{"formula": "Al4 As1 P3", "sg": "P-4m2", "case": "(001) in-plane biaxial strain of +1%", "xc": "HSE", "remark": "without LO-TO splitting", "ω_max(Γ) [cm⁻¹]": 465}
{"formula": "AgAlS2", "sg": "P3m1", "xc": "HSE", "computed minimum direct energy gap [eV]": 2.963, "measured": "AgAlS2 (I-42d): band gap 3.13 eV (single crystal, room-temperature gap)"}
{"formula": "In1 Rh1", "sg": "R-3m", "xc": "DFT-LDA", "atomic volume [Å³ per atom]": 15.7, "measured": "In1 Rh1 (Pm-3m): volume 16.32 Å³/atom (diffraction)"}
{"formula": "Ba1 Mg6 N6 Sr2", "sg": "P-31m", "xc": "GGA-PBEsol", "B0 [GPa]": 97}
{"formula": "B2 Mg1 S6 Sr2", "sg": "C2/m", "xc": "r²SCAN", "computed band-gap energy [eV]": 2.01}
{"formula": "Be1 Hg5 Se4 Te2", "sg": "P3m1", "xc": "GGA-PBEsol", "modulus of rigidity (Hill average) [GPa]": 10.64, "Hill Young's modulus EH [GPa]": 29.76, "elastic constant C11 [GPa]": 56.28, "elastic constant C12 [GPa]": 44.88, "elastic constant C13 [GPa]": 36.74, "elastic constant C33 [GPa]": 93.94}
{"formula": "cubic Ni4N", "case": "(001) in-plane biaxial strain of -0.8%", "xc": "r²SCAN", "total magnetic moment per atom [μB per atom]": 0.38}
{"formula": "Be2 Hg1 S4 Zn1", "sg": "Cm", "case": "at the lattice parameters of Be2HgZnSe4", "xc": "GGA-PBEsol", "computed band-gap energy [eV]": 1.31}
{"formula": "Ag2 Cd1 S3 Se1 Sn1", "sg": "Cm", "xc": "HISS", "CBM effective mass [m_0]": 0.18}
{"formula": "Cs5 F2 H3", "sg": "C2/m", "xc": "HSE", "computed band-gap energy [eV]": 3.90}
{"formula": "Ge1 Rh2 Sb1", "sg": "Pmc2_1", "xc": "GGA-PBEsol", "density of electronic states g(E) within roughly 0.2 eV on either side of the Fermi level [states/eV per atom]": 0.180, "modulus of rigidity (Hill average) [GPa]": 75.10, "Hill Young's modulus EH [GPa]": 195.2, "Poisson's ratio (Voigt–Reuss–Hill average)": 0.299, "polycrystalline P-wave velocity [km/s]": 5.135, "isotropic aggregate VS [km/s]": 2.748}
{"formula": "Al1 K1 Se1 Te1", "sg": "I2_12_12_1", "case": "under uniaxial strain of +1.2% in the [010] direction", "xc": "DFT-LDA", "atomic volume [Å³ per atom]": 30.6}
{"formula": "Cd4 Hg1 Se1 Te4", "sg": "I-4", "case": "under uniaxial strain of +2.4% in the [110] direction", "xc": "GGA-PBEsol", "remark": "without LO-TO splitting", "ω_max(Γ) [cm⁻¹]": 172}
{"formula": "BiInSb2Se6", "sg": "R3m", "xc": "r2SCAN+D3(BJ)", "ΔEf [eV per atom]": -0.41}
{"formula": "Cd1 F1 H1 O1", "sg": "Pmn2_1", "xc": "HSE", "computed band-gap energy [eV]": 3.73}
{"formula": "In1 Mg9 Sn2", "sg": "P4/mmm", "xc": "SevenNet-0 (machine-learned potential)", "B0 [GPa]": 39}
{"formula": "CaLaCoGa", "sg": "F-43m", "xc": "GGA-PBEsol", "remark": "not the ground state", "elastic constant C12 [GPa]": 39.43, "elastic constant C44 [GPa]": 22.29, "largest local spin magnetic moment μ_spin [Bohr magnetons]": 1.065, "Poisson's ratio (Voigt–Reuss–Hill average)": 0.330, "polycrystalline P-wave velocity [km/s]": 3.600, "isotropic aggregate VS [km/s]": 1.815}
{"formula": "Zn4SSe2Te", "sg": "R3m", "xc": "PET-OMat-S (machine-learned potential)", "atomic volume [Å³ per atom]": 24.2}
{"formula": "Cd2 Se3 Te1 Zn2", "sg": "C2", "xc": "HSE", "cell length a [Å]": 13.35, "unit cell dimension b [Å]": 6.046, "length of lattice vector c [Å]": 6.052, "ρ_calc [g/cm³]": 5.468, "average nearest-neighbor distance [Å]": 2.546, "angle between the a and c axes of the conventional cell [degrees]": 116.5}
{"formula": "Ag2CdHfS2Te2", "sg": "Fmm2", "xc": "optB88-vdW", "computed minimum direct energy gap [eV]": 0.799}
{"formula": "Sr3Ca3SnS8", "sg": "R-3m", "case": "+3% uniaxial strain along [11-20]", "xc": "PET-OMAD-S (machine-learned potential)", "atomic volume [Å³ per atom]": 25.9}
{"formula": "Sb4AlN5", "sg": "I-4m2", "xc": "vdW-DF2", "atomic volume [Å³ per atom]": 18.2}
{"formula": "Ni3Cu", "sg": "I4/mmm", "xc": "GGA-PBEsol", "density of electronic states g(E) within roughly 0.2 eV on either side of the Fermi level [states/eV per atom]": 1.237, "average band velocity magnitude at EF [10⁵ m/s]": 2.152, "degree of spin polarisation around EF [%]": -67.55, "largest local spin magnetic moment μ_spin [Bohr magnetons]": 0.545}
{"formula": "Ge1 Si2", "sg": "I4_1/amd", "case": "under uniaxial strain of -1% in the [100] direction", "xc": "r²SCAN", "atomic volume [Å³ per atom]": 20.7}